crystal  space group  system  theory  remark  result  measured
LuNiSi2P  #65  -  r2SCAN meta-GGA  -  vF 8.77 10⁵ m/s  -
NaCa3N  #156  -  GGA-PBEsol  -  calculated VBM–CBM gap 0.00 eV  -
Al2UO6  P-31m  temperature: 300  Boltzmann equation in PBEsol  -  average κL (PBEsol, 300 K) 20.8 W/(m·K)  -
Sr4As2O  #139  -  GGA-PBEsol  -  mass density 4.59 g/cm3  -
AcPdSi3  #107  -  r2SCAN meta-GGA  -  mass density 7.18 g/cm3; signed distance to the hull of all other phases (positive above) -8 meV per atom; cohesive energy (E_coh) 5.00 eV/atom; DOS(EF) 0.23 per eV per atom  -
Sb2SeI  #164  -  r²SCAN with spin-orbit coupling  -  signed inversion gap at the r2SCAN level (positive if normal, negative if inverted) -0.30 eV  -
ScZr2Ga2  #127  -  r2SCAN meta-GGA  -  spin polarization of the current (negative for minority spin) 51 %; minimum plasma frequency over all directions 2.44 eV; largest principal plasma frequency 2.66 eV; ρλ 21.7 10⁻¹⁶ Ω m²; best-axis resistivity scaling figure of merit ρ0 × λ 20.0 10⁻¹⁶ Ω m²; ρλ along the worst axis 22.7 10⁻¹⁶ Ω m²  -
ThBe13  #226  -  r2SCAN meta-GGA  -  1/α at 30.4 nm (TDDFT) 102.5 nm; 1/α at 58.4 nm (TDDFT) 19.5 nm; 30.4 nm reflectivity calculated with time-dependent DFT 0.50 %; 58.4 nm reflectivity calculated with time-dependent DFT 9.2 %  -
YCoAl5  #123  -  r2SCAN meta-GGA  -  mass density 3.93 g/cm3; signed distance to the hull of all other phases (positive above) 12 meV per atom; cohesive energy (E_coh) 4.28 eV/atom; DOS(EF) 0.26 per eV per atom  -
Cr5B3  #140  compare: mixture  RPBE against the same mixture  -  RPBE formation energy with respect to the mixture of competing phases -17 meV per atom  -
Mn3RhN antiperovskite  -  -  r2SCAN meta-GGA  -  degree of spin polarization of the current 0.0 %; minimum plasma frequency over all directions 3.30 eV; largest principal plasma frequency 3.30 eV; ρλ 17.4 10⁻¹⁶ Ω m²; best-axis resistivity scaling figure of merit ρ0 × λ 17.4 10⁻¹⁶ Ω m²; ρλ along the worst axis 17.4 10⁻¹⁶ Ω m²  -
Y3Al  #221  -  r2SCAN meta-GGA  -  ΔHf -0.19 eV/atom  -
Sc2Nb3  #139  -  GGA-PBE  -  magnetization M 0.00 μB per atom  -
4Hb-TaS2  P63/mmc  -  optB86b-vdW  -  ΔHf -1.13 eV/atom  TaS2 (phase not stated): formation enthalpy -354 kJ/mol (298.15 K)
Ba2RuH6  #225  -  r²SCAN with independent particles and r²SCAN's gap  -  IPA optical dielectric constant 4.62; difference in optical absorption threshold between polarizations 0.00 eV  -
CsSeCN (cesium selenocyanate)  #129  -  r²SCAN+rVV10  without LO-TO splitting  highest phonon wavenumber at q = 0 (without LO–TO splitting) 2079 cm^-1  CsSeCN (Pnma): highest zone-centre phonon 2057 cm⁻¹ (powder, Raman)
K2TeS2  #36  -  r²SCAN+rVV10  -  lowest optical phonon frequency at Γ 70 cm^-1; wavenumber of the highest vibrational mode at the Brillouin zone center with TO–LO splitting 342 cm^-1; average polar-mode frequency ⟨ω⟩ 126 cm^-1  -
Rb2W4O13  #147  no spin  r2SCAN meta-GGA  -  calculated smallest direct gap 2.79 eV  -
NaMg4V3O12  #122  -  r2SCAN meta-GGA  -  mass density 3.41 g/cm3; signed distance to the hull of all other phases (positive above) -24 meV per atom; cohesive energy (E_coh) 5.60 eV/atom  -
AgAlSe2 (silver aluminum diselenide)  #115  -  HSE06 hybrid DFT  -  calculated smallest direct gap 1.85 eV  AgAlSe2 (chalcopyrite, I-42d): band gap 2.55 eV
HgTaS2  #26  -  r²SCAN+rVV10  -  ratio of the second-largest to the largest principal plasma energy 0.53  -
LuCd3  Cmcm  -  r2SCAN meta-GGA  -  lowest principal value of ρe-ph at 300 K from the r2SCAN functional 11.17 μΩ cm  -
LiMgIn2  #216  -  GGA-PBEsol  -  ΔHf -0.12 eV/atom  -
NaDyTi2O6  #26  -  r2SCAN meta-GGA  4f levels left out  calculated VBM–CBM gap 3.32 eV  -
vulcanite (copper(II) telluride)  -  -  GGA-PBEsol  -  magnetization M 0.00 μB per atom  -
Ba2PdTiO6  #225  -  HSE06 hybrid DFT  -  calculated smallest direct gap 2.14 eV  -
Th2HgTe  Fm-3m  -  r²SCAN+rVV10  -  mass density 11.73 g/cm3; signed distance to the hull of all other phases (positive above) 180 meV per atom; cohesive energy (E_coh) 4.60 eV/atom; DOS(EF) 1.07 per eV per atom  -
Ca5P8  #12  -  r2SCAN meta-GGA  -  magnetization M 0.00 μB per atom  -
Y3C4Br2  C2/m  -  r²SCAN+rVV10  -  average volume per atom 18.9 Å³ per atom  -
AsPS3  #160  -  r²SCAN+rVV10  -  average volume per atom 19.2 Å³ per atom  -
BeCN2  Cc  -  HSE06 hybrid DFT  -  calculated smallest direct gap 3.43 eV  -
KGeP  #186  -  r²SCAN+rVV10  -  mh* along the heaviest direction 2.23 m_0; VB1–VB2 splitting at the VBM 1.08 eV; minimum energy separation to the next conduction band for states near the CBM 0.23 eV; smallest energy separation to the next band among states near the valence band maximum 0.98 eV; max(⟨me*⟩, ⟨mh*⟩) 0.43 m_0; contrast between electron and hole directions 30.4  -